First-principles data

formula & symmetry & case & theory & result & observed \\
\hline
BaSbO2Cl & Cmcm & - & DFT (PBEsol) & a-axis lattice constant 5.820 Å; unit-cell parameter b 12.62 Å; c lattice constant 5.524 Å; calculated density 5.344 g/cc; mean NN distance 2.419 Å; average distance d_avg from Sb to the 4 nearest atoms 2.088 Å & a = 5.849, b = 12.793, c = 5.514 Å (diffraction, on the paper's own axes) \\
ZnCdMgS3 & P3m1 & Ga(Cd) (site 2 of 2), site fraction 1/6 & DFT (PBE) & a-axis lattice constant 4.008 Å; c lattice constant 19.80 Å; atomic volume change ΔΩ/Ω0 -0.093 % & - \\
Ni8CoFe3 & Pmmm & - & DFT (PBE) & a-axis lattice constant 3.526 Å; unit-cell parameter b 3.573 Å; c lattice constant 10.57 Å & - \\
Sr3Ba3K2 & R3m & - & DFT (PBE) & a-axis lattice constant 7.074 Å; c lattice constant 34.65 Å; calculated density 2.498 g/cc; mean NN distance 4.301 Å; average distance d_avg from Sr to the 8 nearest atoms 4.326 Å & - \\
InGaAlP3 & P3m1 & Cd substituting for Ga (site 1 of 2), 1 in 6 & DFT (PBEsol) & a-axis lattice constant 3.947 Å; c lattice constant 19.67 Å; average nearest-neighbor distance at the 4-coordinate dopant site 2.540 Å; atomic volume change ΔΩ/Ω0 0.882 % & - \\
Ge2SbGaTe5 & P3m1 & - & rVV10 & a-axis lattice constant 4.272 Å; c lattice constant 17.06 Å & - \\
Al2Ga2InAs5 & Imm2 & - & DFT (LDA) & a-axis lattice constant 4.037 Å; unit-cell parameter b 4.041 Å; c lattice constant 28.52 Å & - \\
NbLiS3 & R-3 & Zn(Li), site fraction 1/6 & DFT (PBEsol) & a-axis lattice constant 6.103 Å; c lattice constant 17.29 Å; average nearest-neighbor distance at the 6-coordinate dopant site 2.510 Å; atomic volume change ΔΩ/Ω0 -1.555 % & - \\
Zn3Cd3S4Se2 & P3m1 & - & DFT (PBE) & a-axis lattice constant 4.077 Å; c lattice constant 20.21 Å & - \\
InAl3Sb4 & P-43m & - & DFT (PBEsol) & a-axis lattice constant 6.252 Å & - \\
ScGa3O6 & Cm & - & DFT (PBE) & a-axis lattice constant 11.34 Å; unit-cell parameter b 3.104 Å; c lattice constant 6.533 Å & - \\
α-titanium trichloride & R-3 & - & rev-vdW-DF2 & a-axis lattice constant 5.952 Å; c lattice constant 17.43 Å; calculated density 2.872 g/cc; mean NN distance 2.412 Å; average spacing between adjacent layers 5.811 Å & a = 6.153, c = 17.599 Å (diffraction), density = 2.71 g/cm³ (α, X-ray diffraction) \\
TaWMo2N4 & P3m1 & - & DFT (PBEsol) & a-axis lattice constant 2.849 Å; c lattice constant 11.47 Å & - \\
GaNi2As & Pmc21 & - & DFT (PBEsol) & a-axis lattice constant 3.515 Å; unit-cell parameter b 5.676 Å; c lattice constant 5.285 Å; calculated density 8.254 g/cc; mean NN distance 2.329 Å; minimum interatomic distance 2.297 Å & - \\
GaAlNP & R3m & - & DFT (PBE) & a-axis lattice constant 3.547 Å; c lattice constant 17.54 Å; calculated density 3.694 g/cc; mean NN distance 2.050 Å; average distance d_avg from P to the 4 nearest atoms 2.299 Å & - \\
Nb2S2SeTe & P3m1 & - & PBE+D3(BJ) & a-axis lattice constant 3.393 Å; c lattice constant 12.46 Å & - \\
Ti5HfN6 & P2/m & W(Ti) (site 3 of 3), W doping level: 10% & DFT (PBEsol) & a-axis lattice constant 5.233 Å; unit-cell parameter b 3.023 Å; c lattice constant 7.384 Å; average nearest-neighbor distance at the 6-coordinate dopant site 2.139 Å; atomic volume change ΔΩ/Ω0 0.529 % & - \\
B2 cobalt aluminide & Pm-3m & Ir(Co), site fraction 1/16 & DFT (PBE) & a-axis lattice constant 2.865 Å; average nearest-neighbor distance at the 8-coordinate dopant site 2.530 Å; atomic volume change ΔΩ/Ω0 1.418 % & - \\
PtSeTe & P3m1 & - & PBE+D3(BJ) & a-axis lattice constant 3.923 Å; c lattice constant 4.900 Å; calculated density 10.21 g/cc; mean NN distance 2.610 Å; average distance d_avg from Te to the 3 nearest atoms 2.656 Å & - \\
Rb2GeSe3 & C2/m & I(Se) (site 1 of 3), I doping level: 16.7% & DFT (PBEsol) & a-axis lattice constant 14.58 Å; unit-cell parameter b 7.090 Å; c lattice constant 10.20 Å; mean nearest-neighbor distance dNN of the dopant site 2.979 Å; atomic volume change ΔΩ/Ω0 7.239 % & - \\
CdHg5Te6 & P1 & Bi substituting for Te (site 6 of 6), 16.7% Bi & DFT (r2SCAN) & a-axis lattice constant 4.485 Å; unit-cell parameter b 8.134 Å; c lattice constant 11.39 Å; average nearest-neighbor distance at the 4-coordinate dopant site 3.002 Å; atomic volume change ΔΩ/Ω0 -1.560 % & - \\
Bi3AuGa2 & P6/mmm & - & DFT (PBEsol) & a-axis lattice constant 5.436 Å; c lattice constant 5.814 Å; calculated density 10.75 g/cc; mean NN distance 2.907 Å; minimum interatomic distance 2.907 Å & - \\
Sc6YN7 & C2/m & S(N) (site 4 of 4), S doping level: 14.3% & DFT (r2SCAN) & a-axis lattice constant 14.49 Å; unit-cell parameter b 3.287 Å; c lattice constant 8.085 Å; average nearest-neighbor distance at the 6-coordinate dopant site 2.508 Å; atomic volume change ΔΩ/Ω0 6.981 % & - \\
half-Heusler ScAuSn & F-43m & Sb substituting for Sn, 1 in 8 & DFT (PBEsol) & a-axis lattice constant 6.424 Å; average nearest-neighbor distance at the 4-coordinate dopant site 2.809 Å; atomic volume change ΔΩ/Ω0 0.232 % & - \\